Calculated properties

When Al5As3Se3 (space group Pmm2) is calculated with HSEsol, the calculated smallest direct gap is 2.039 eV.

We ran hybrid DFT (HSE06) on stannite-type Cu2ZnGeS4 and found that its calculated smallest direct gap is 1.704 eV. Experimentally, Cu2ZnGeS4 (I-42m) has a band gap of 2.25 eV (stannite, 300 K, direct).

We ran hybrid DFT (HSE06) on TiPdSi (space group F-43m, No. 216) and found that its calculated smallest direct gap is 2.104 eV.

We ran DFT (r2SCAN) on ordered In0.8Ga0.2P0.6As0.4 (space group R3m, No. 160) (+3% uniaxial strain parallel to [11-20]) and found that its calculated smallest direct gap is 0.207 eV.

We ran hybrid DFT (HSE06) on ordered Hg0.6Zn0.4S (space group R3m, No. 160) (fixed Hg3Zn2Se5 cell) and found that its calculated smallest direct gap is 0.762 eV.

When ScInSb2S6 (space group R3m) (+3% biaxial strain in the (0001) plane, other dimensions held) is calculated with PBE0, the calculated smallest direct gap is 1.821 eV.

When GaBNP (space group Pmc21) (on the lattice of AlBNP) is calculated with hybrid DFT (HSE06), the calculated smallest direct gap is 1.201 eV.

When In3GaP4 (space group P-4m2) is calculated with hybrid DFT (HSE06), the calculated smallest direct gap is 1.559 eV. In experiments on In0.75Ga0.25P (P63mc), the band gap is 1.6 eV (nanostructure, 10 K, photoluminescence assigned to band-to-band emission).

When H5NBr2 (space group Imm2, No. 44) (P = 2 GPa) is calculated with DD-r2SCANH, the calculated smallest direct gap is 7.621 eV.

We ran hybrid DFT (HSE06) on rhombohedral KNbO3 (space group R3m) and found that its calculated smallest direct gap is 4.837 eV.

We ran hybrid DFT (HSE06) on Ra3Sr3Te2O4 (space group P-1, No. 2) and found that its calculated smallest direct gap is 2.536 eV.

We ran hybrid DFT (HSE06) on CdIn2SiO6 (space group R-3, No. 148) and found that its calculated smallest direct gap is 3.042 eV and its hole mass (harmonic mean over directions) is 1.506 m_e.

We ran GW (G0W0@PBE) on AgC2N3 (space group Pnma) (-2% uniaxial strain along [001]) and found that its calculated smallest direct gap is 5.561 eV.

We ran r2SCAN+D3(BJ) on SrCuYSe3 (space group P21/m) and found that its calculated smallest direct gap is 0.870 eV.

We ran DFT (LDA) on ordered Hf0.5Zr0.5S0.75Se1.25 (space group P3m1, No. 156) ((0001)-plane biaxial strain: +3%, cell clamped out of plane) and found that its calculated smallest direct gap is 0.988 eV.

When ordered ZnS0.25Se0.75 (space group P-43m, No. 215) (P = 4 GPa) is calculated with DD-r2SCANH, the calculated smallest direct gap is 3.121 eV.